Calculated properties

GeAsSe in Pnna, orthorhombic, [010] axis strained uniaxially by +2.25% | r²SCAN+D3(BJ) | cell volume per atom 25.9 Å^3/atom; vs observed: unstrained GeAsSe (Pnna): volume 24.94 Å³/atom (diffraction)
Au6LiAg in Cmmm, +0.75% uniaxial strain along [010] | DFT (r2SCAN) | a-axis length 5.704 Å | unit-cell edge length b 8.323 Å | cell parameter along the c axis 5.732 Å | ρ 15.82 g/cm^3 | average nearest-neighbor distance ⟨dNN⟩ 2.837 Å | shortest Ag nearest-neighbour distance 2.852 Å
BaSr2ZnSi2O8 in P-3m1, -1.5% biaxial strain in the (11-20) plane | DD-r²SCANH | theoretical VBM–CBM gap 8.19 eV
Y3AsTe2 in P-3m1, +0.75% biaxial strain in the (0001) plane | DFT (r2SCAN) (remark: without LO-TO splitting) | maximum zone-center phonon frequency (no LO-TO splitting) 204 cm^-1
LaAg5 in F-43m | PET-OMat-S (machine-learned potential) | lowest zone-centre optic mode frequency (negative when imaginary) 50.51 cm^-1
Rb₂TiCl₄Br₂ in I4/m, tetragonal, in the Rb₂ZrCl₄Br₂ lattice | PET-OMat-S+D3(BJ) (machine-learned potential) (remark: without LO-TO splitting) | maximum zone-center phonon frequency (no LO-TO splitting) 324 cm^-1
Cs2H6GeO6 in R-3 | DFT (PBEsol) | lowest zone-centre optic mode frequency (negative when imaginary) 56.19 cm^-1 | one-third of the trace of the high-frequency dielectric tensor 2.868 | n_avg (long-wavelength limit, mean over directions) 1.694 | double refraction (ne − no) 0.023
Cs₄InF₅ in I4, tetragonal | PET-MAD-S 1.6 (machine-learned potential) | cell volume per atom 25.7 Å^3/atom